In experiments on unstrained C (diamond, Fd-3m), the band gap is 5.4 eV (298 K). Calculations on C [Fd-3m] (+1.6% uniaxial strain along [001]) with PBE0@PBE yield a calculated electronic band gap of 5.65 eV.
Measurements on unstrained Ag (Fm-3m) find a resistivity of 1.59 μΩ cm (DC), a resistivity of 1.6 μΩ cm (300 K) and an electron–phonon coupling constant of 0.11 (tunnelling). With DFT (PBEsol), we obtain for elemental silver (+0.75% (001) biaxial strain) (remark: doubtful: the k-mesh, or the interpolation on it, may be too coarse) a basal-plane resistivity due to electron-phonon scattering at 300 K of 1.644 μΩ cm, a phonon-limited electrical resistivity ρc at 300 K of 1.643 μΩ cm, a λ of 0.122 and a mean free path le of conduction electrons at 300 K of 52.49 nm.
As measured, unstrained Rb (Im-3m) has a resistivity of 12.5 μΩ cm (DC). Calculations on bcc rubidium ((111)-plane biaxial strain: +2.4%, cell clamped out of plane) with r2SCAN meta-GGA yield an electron-phonon resistivity at 300 K of 6.7 μΩ cm.
With DFT (PBE), we obtain for WNb [Pm-3m] a density of states within about 0.2 eV of the Fermi energy of 0.613 states/eV per atom.
Calculations on the Mg-Al compound MgAl [Fd-3m] with PET-OMat-S (machine-learned potential) yield an atomic volume of 19.5 Å³ per atom.
With TASK, we obtain for YNiSb [F-43m] (at 1.5 GPa) a calculated electronic band gap of 0.53 eV.
As measured, unstrained SrTe (Fm-3m) has a smallest direct gap of 3.6 eV (optical spectroscopy). Calculations on rock-salt strontium telluride [Fm-3m] (+2.4% (111) biaxial strain) with GW (G0W0 from PBE) yield a calculated smallest valence-to-conduction band gap at the same k-point of 3.603 eV.
As measured, KI (Fm-3m) has an electron mass of 0.536 m_e (polaron mass, low temperature, cyclotron resonance). Calculations on potassium iodide [Fm-3m] with DFT (PBEsol) yield a CBM effective mass of 0.32 mₑ.